* TaSbO5 in I4mm: PBEsol lattice constant a 5.283 Å, lattice constant c 9.235 Å, density 4.930 g/cm³, mean distance to the nearest neighbour 1.894 Å, shortest distance from Sb to its first shell of neighbours 1.910 Å, longest distance from Sb to its first shell of neighbours 1.915 Å
* RbYOS in No. 25: PBEsol energy of formation -2.07 eV/atom
* SiH in No. 164, -2% biaxial strain parallel to (0001): rev-vdW-DF2 mean electron mass 0.30 m_e
* Hg2ZnS3 in P3m1: PBE (remark: doubtful: the k-mesh, or the interpolation on it, may be too coarse) shear modulus (Hill average) 17.82 GPa, Young's modulus (Hill average) 48.17 GPa, elastic constant C11 78.21 GPa, elastic constant C12 40.98 GPa, elastic constant C13 37.78 GPa, elastic constant C33 98.35 GPa
* rock-salt SnSb in Fm-3m, +1% uniaxial strain along [111]: PBE (remark: doubtful: the k-mesh, or the interpolation on it, may be too coarse) density of states within about 0.2 eV of the Fermi level 0.472 states/eV per atom, mean Fermi velocity 13.09 10⁵ m/s
* Ag3Bi2PSe6 in No. 164: r2SCAN calculated band gap 0.00 eV
* V2MoO8, nanosheet, uniaxially strained by +0.5% along a shortest lattice vector: r2SCAN hole mass (harmonic mean over directions) 5.472 m_e, energy relative to the unstrained cell 0.173 meV/atom, uniaxial stress, positive in tension 0.323 N/m
* Na2MgSe2 in No. 72, ε_[001] = +1.2%, uniaxial: PET-OMat-S (machine-learned potential) energy relative to the unstrained cell 0.280 meV/atom, uniaxial stress, positive in tension 0.287 GPa
* ScTaSbP in No. 187, ε_[1-100] = +1.2%, uniaxial: PBEsol density of states within about 0.2 eV of the Fermi level 0.396 states/eV per atom, energy relative to the unstrained cell 0.824 meV/atom, uniaxial stress, positive in tension 1.177 GPa
* Hg2AsF in No. 187: PBE (remark: doubtful) mean Fermi velocity 6.374 10⁵ m/s
* YSc2N3 in No. 63, ε_[010] = -2.25%, uniaxial: PBE lattice constant a 11.68 Å, lattice constant b 6.448 Å, lattice constant c 4.685 Å, density 4.157 g/cm³, mean distance to the nearest neighbour 2.156 Å, shortest distance from N to its first shell of neighbours 2.110 Å
* fluorite-type CoSi2 in Fm-3m, at 4 GPa: WC (remark: doubtful: it includes the strain energy of another functional's geometry) enthalpy relative to the P-3m1 structure -291.2 meV/atom
* CsPbFBr2 in No. 123: PBE+D3 energy of formation -2.03 eV/atom
* CsCl-type NiMn: PBEsol density of states within about 0.2 eV of the Fermi level 0.763 states/eV per atom, spin polarisation near the Fermi level -66.14 %, largest spin moment on one atom 3.340 μB
* 3C-carborundum in No. 216, external pressure of 7.5 GPa: GFN1-xTB (tight binding) volume 10.9 Å³/atom; vs experiment: SiC (F-43m) at ambient pressure: volume = 10.35 Å³/atom (diffraction)
* CoOsO4 in No. 12: r2SCAN net moment 0.34 μB/atom
* LiNbO3-type lithium metatantalate: SevenNet-l3i5+D3(BJ) (machine-learned potential) volume 10.6 Å³/atom; vs experiment: volume = 10.57 Å³/atom (293 K, diffraction)
* Sb2Ge2S5, nanosheet: HSEsol electron affinity 4.92 eV
* La2BiSb3 in Aem2, -2% biaxial strain in the (001) plane: PBEsol mean in-plane stress, positive in tension -2.550 GPa
* rutile-type cobaltous fluoride, -1.2% biaxial strain parallel to (001): r2SCAN+rVV10 largest spin moment on one atom 2.741 μB; vs experiment: unstrained CoF2 (P42/mnm): ordered moment = 2.57 μB (for Co, at a low temperature)
* GaBNAs in No. 187, constrained to the GaBNP lattice: PBE+D3(BJ) calculated band gap 0.50 eV
* In5AlN3As3 in No. 8, ε_[010] = +1.5%, uniaxial: SevenNet-0 (machine-learned potential) volume 20.8 Å³/atom
* W3MoO12 in No. 99: PBEsol volume 13.9 Å³/atom
* orthorhombic PtSi in Pnma: PBE (remark: doubtful: it includes the strain energy of another functional's geometry) energy of formation -0.66 eV/atom; vs experiment: formation enthalpy = -0.62 eV/atom (298.15 K)